Calculated properties

formula, symmetry, system, method, result, experiment
MoFe3Au3ZnSn, P4mm, -, DFT-r2SCAN, formation energy -0.02 eV/atom, -
Sc2B, R-3m, -, DFT-r2SCAN, net magnetic moment 0.00 μB/atom, -
CaBi2ZrS6, P2/c, -, DFT-r2SCAN, density 4.62 g/cm³; cohesive energy 4.22 eV/atom, -
Ru3Pt3Ga, P6_3/m, -, DFT-r2SCAN, formation energy -0.23 eV/atom, -
In2SiO5, C2/c, -, DFT-r2SCAN, formation energy -2.29 eV/atom, -
Sc2GeS5, Pmm2, -, r2SCAN+rVV10, calculated least direct gap 1.45 eV, -
BaMn3Se4, Ama2, -, DFT-r2SCAN, formation energy -1.28 eV/atom, -
BaNi3Se4, P2_1/m, -, DFT-r2SCAN, calculated band gap 0.48 eV, -
Ga2Ge, Pmna, -, DFT-r2SCAN, net magnetic moment 0.00 μB/atom, -
AsP, P2_13, -, DFT-r2SCAN, bulk modulus 40 GPa, -
Cr2SnO5, P2_1/c, -, r2SCAN+U+rVV10, volume 10.5 Å³/atom, -
CsCuGeS4(001) surface, P4_2/mnm, -, DFT-r2SCAN, ionization energy 4.68 eV, -
RbAu, Cmcm, -, DFT-r2SCAN, volume 36.0 Å³/atom, RbAu (Pm-3m): volume 34.64 Å³/atom (diffraction)
Cu(OH)Br, P2_1/c, -, HSE06+D3, largest atomic moment 0.73 μB; magnetisation 0.00 T; lead of parallel spins over the best other order -9 meV per magnetic atom, -
CrFePtCu, P-1, -, DFT-r2SCAN, largest atomic moment 3.19 μB; magnetisation 0.00 T; size of the spin polarisation at Fermi level 0.00 %; lead of parallel spins over the best other order -151.9 meV per magnetic atom, -
W2Fe21B6, Fm-3m, -, DFT-r2SCAN, volume 10.4 Å³/atom, -
TiV2O5, P-1, -, r2SCAN+U, density 4.60 g/cm³, "TiV2O5 (berdesinskiite, C2/c): density 4.536 g/cm³ (from X-ray cell)"
ZnNiTiO(PO4)2, Pnma, -, r2SCAN+U, formation energy -2.40 eV/atom, -
Sc3Co4Pd2In3(01-13) surface, P-3m1, -, DFT-r2SCAN, work function 3.88 eV, -
CeCuSe2, P21/c, (111) surface, DFT-r2SCAN, surface energy 0.50 J/m2, -
MnRh3Al4, Im-3m, -, revTPSS, formation energy -0.83 eV/atom, -
Li3Mn4CuP4, P4/nmm, -, DFT-r2SCAN, net magnetic moment 0.00 μB/atom, -
LaFeSnO5, P-1, -, r2SCAN+U+rVV10, density 6.02 g/cm³; energy above competing phases 64 meV/atom, -
CoAu2Te5, P2_1/m, -, r2SCAN+rVV10, density 9.07 g/cm³; energy above competing phases 37 meV/atom; cohesive energy 3.22 eV/atom; states at Fermi level 0.36 per eV per atom, -